DFT results

| compound | symmetry | case | theory | result | expt. |
|---|---|---|---|---|---|
| Gd-Ni-Sn compound GdNi<sub>3</sub>Sn<sub>2</sub> | P6/mmm | - | PBE | formation energy per atom -0.34 eV/atom | - |
| copper cadmium oxide CuCdO<sub>2</sub> | I4/mcm | - | r²SCAN | cell volume per atom 11.8 Å3/atom | - |
| Yb-Cu-In compound YbCu<sub>4</sub>In | F-43m | - | PBE | total magnetic moment per atom 0.00 μ_B/atom | - |
| Nb<sub>6</sub>SiB<sub>3</sub> | Amm2 | - | PBE | formation energy per atom -0.64 eV/atom | - |
| titanium chloride TiCl<sub>3</sub> | Pm-3m | double counting: following, kelvin: 600 | PBEsol+DMFT at 600 K | magnetic-ion contribution to the states at the poorer edge of the DMFT gap (0 if there is no gap or a wide band sets it) 0.0 % | - |
| CaB<sub>4</sub>O<sub>7</sub> | C2 | - | r²SCAN | ρ 3.33 g/cm3; E<sub>coh</sub> per atom 6.68 eV/atom | - |
| manganese copper arsenide MnCuAs | P4/nmm | - | r²SCAN | maximum on-site magnetic moment 3.90 Bohr magnetons; magnetisation μ<sub>0M</sub> 0.00 T; energy gain of the FM state over the most stable alternative spin configuration -350 meV per magnetic atom | MnCuAs (tetragonal Cu2Sb type, P4/nmm): ordered moment 3.6 μB (film, for Mn, 300 K, neutron diffraction) |
| Cs-Tl-Bi compound Cs<sub>2</sub>TlBi<sub>3</sub> | P6<sub>3</sub>/mmc | - | a learned potential, which relaxed it where DFT didn't | MLFF-relaxed volume 37.47 Å3/atom; formation energy (MLIP relaxation, no DFT) -0.391 eV/atom; distance to the convex hull for the structure optimised solely with a machine-learnt potential -9 meV per atom | - |
| H<sub>2</sub>Si<sub>3</sub>O<sub>6</sub> | P4<sub>3</sub>2<sub>1</sub>2 | - | r²SCAN | cell volume per atom 11.4 Å3/atom | - |
| zirconium manganese arsenide ZrMnAs | P4/nmm | - | r²SCAN | total magnetic moment per atom 0.80 μ_B/atom | - |
| potassium titanium fluoride K<sub>3</sub>Ti<sub>2</sub>F<sub>9</sub> | C2 | - | r2SCAN+U | formation energy per atom -3.47 eV/atom | - |
| vanadium cobalt boride V<sub>5</sub>CoB<sub>12</sub> | P6/mmm | - | r²SCAN | maximum on-site magnetic moment 1.49 Bohr magnetons; magnetisation μ<sub>0M</sub> 0.15 T; absolute value of the spin polarization at E<sub>F</sub> 48 %; energy gain of the FM state over the most stable alternative spin configuration 24 meV per magnetic atom | - |